Simulation summary

[r2SCAN meta-GGA] Cd2SSe (P3m1): lowest Γ-point phonon frequency excluding acoustic modes (imaginary reported as negative) = 37.78 1/cm
[HSE06 hybrid DFT] Ga2TeSe, sheet, +1% biaxial strain in its plane (remark: doubtful): EA = 4.22 eV
[MACE-MPA-0 (machine-learned potential)] MoVHfN₃ (#156), P = 4.5 GPa: V/N = 10.3 Å^3/atom
[r2SCAN meta-GGA] Al₂GaInSc₈N₁₂ (#2), under biaxial strain of -1.5% in the (001) plane (remark: doubtful): static relative permittivity = 38.2
[DFT (PBEsol)] TiWSi4 (F222): enthalpy of formation = -0.54 eV/atom
[HSE06@PBE] 2H-WSe2 (P63/mmc): computed VBM–CBM gap = 1.39 eV [measured: band gap 1.2 eV (n-type)]
[DFT (PBE)] TiKS₂ (#166): magnetic moment = 0.24 μ_B/atom
[DFT (PBEsol)] ZrSiC₂ (#186): computed VBM–CBM gap = 0.78 eV
[GFN1-xTB (tight binding)] ordered Si₀.₅Ge₀.₅ (#8): computed VBM–CBM gap = 0.29 eV [measured: Si0.5Ge0.5 (alloy, amorphous): optical gap 1.43 eV (film, hydrogenated a-Si,Ge:H, about 50 at.% Ge, magnetron sputtered, Tauc plot)]
[HSE06@PBE] InGaN2 (P3m1), +1.5% biaxial strain in the (0001) plane, other dimensions held: computed lowest direct bandgap = 1.374 eV [measured: In0.5Ga0.5N (alloy, wurtzite, P63mc): band gap 1.75 eV (film, 295 K, optical absorption)]
[DFT (PBE)] ordered InGa₀.₅Al₀.₅O₃ (#8), under biaxial strain of +2% in the (001) plane: unit-cell parameter a = 12.99 Å, cell length b = 3.286 Å, c lattice constant = 6.046 Å, density ρ = 5.584 g/cm3, mean nearest-neighbour distance = 1.942 Å, shortest O–neighbor distance in the first coordination shell = 1.838 Å
[DFT (PBEsol)] AlGa₄InAs₆ (#8): electron effective mass m* = 0.03 m_0
[MACE-MPA-0 (machine-learned potential)] GaAl₂ScO₆ (#146) (remark: without LO-TO splitting): highest Γ-point phonon frequency = 684 1/cm
[DFT (PBE)] InBN2 (P-4m2): lowest Γ-point phonon frequency excluding acoustic modes (imaginary reported as negative) = 238.8 1/cm
[DFT (PBE)] Pd2Pt3Ni3 (Pmmm): magnetic moment = 0.42 μ_B/atom
[PBE+U] CoTi2O4 (Fd-3m): unit-cell parameter a = 8.525 Å